Simulation summary

r2SCAN meta-GGA run on Na₂O₇Ru₂ (No. 12) finished: Neel temperature = 65 K, slowest magnon speed = 16 km/s
r2SCAN meta-GGA run on FeKS₃V (No. 11) finished: Neel temperature = 175 K, mean field temperature = 1180 K, magnon bandwidth = 349 meV, fastest magnon speed = 52 km/s
r²SCAN+U run on NaO₅V₂ (No. 59) finished: Neel temperature = 13 K
r2SCAN meta-GGA run on Hf3FeRu2 (P4/mmm) finished: Neel temperature = 412 K, mean field temperature = 530 K, magnon bandwidth = 373 meV, fastest magnon speed = 40 km/s, slowest magnon speed = 28 km/s
r2SCAN meta-GGA run on Ba₃Cu₂F₂O₄ (No. 139) finished: Neel temperature = 185 K
r2SCAN meta-GGA run on GeTi₂Zr (No. 63) (remark: The state that began with all its spins parallel has lost its moments, and lies 13 meV per spin above this order in r2SCAN, which is far less than parallel spins do in the model. So its spins don't follow the model, and none of these values can be relied on) finished: Neel temperature = 102 K
r2SCAN meta-GGA run on In₂La₃Sc (No. 65) finished: Neel temperature = 35 K, mean field temperature = 42 K, Curie Weiss temperature = 2.0 K, magnon bandwidth = 34 meV
r2SCAN meta-GGA run on MoPt₆Zn (No. 123) finished: Neel temperature = 109 K, Curie Weiss temperature = 164 K
r2SCAN meta-GGA run on Cu₂GaTi₃ (No. 123) finished: Neel temperature = 94 K, Curie Weiss temperature = 172 K
r2SCAN meta-GGA run on MnO₄Sb₂ (No. 135) finished: Neel temperature = 72 K, mean field temperature = 131 K, Curie Weiss temperature = -148 K, magnon bandwidth = 14 meV, fastest magnon speed = 6.2 km/s, slowest magnon speed = 4.4 km/s [measured: Néel temperature = 55 K, Curie-Weiss temperature = -190 K (from the magnetic susceptibility, on a polycrystal)]
r2SCAN meta-GGA run on AgNTi₂Zr (No. 123) finished: Neel temperature = 121 K, mean field temperature = 143 K, Curie Weiss temperature = 46 K, fastest magnon speed = 36 km/s
r2SCAN meta-GGA run on CoCrRb₂Se₄ (No. 70) (remark: With all its spins parallel, the crystal lies 36 meV per spin above this order in r2SCAN+rVV10, which is far less than in the model. So its spins don't follow the model, and none of these values can be relied on) finished: Neel temperature = 180 K, mean field temperature = 910 K, Curie Weiss temperature = -967 K, magnon bandwidth = 238 meV, fastest magnon speed = 40 km/s, slowest magnon speed = 12 km/s